Simulation summary

SrPbCa2Zn2S6 [Amm2] by PBEsol => mean atomic volume 23 Å^3/atom
beta-ZnP2 by r²SCAN+D3(BJ) => computed largest eigenvalue gap in the neighborhood of the Fermi level 0.972 eV, computed ε(lowest unoccupied) − ε(highest occupied) 0.972 eV; vs measured: band gap 1.6 eV (beta, monoclinic, exciton optical spectroscopy)
SrGa5 [P6/mmm], (11-20)-oriented surface, film thickness 11.4 Å by PBEsol => work function φ 3.4 eV
BiSbSeTe2 [R-3m], sheet, 3 layers by rVV10 (remark: doubtful) => VBM depth below vacuum 5.1 eV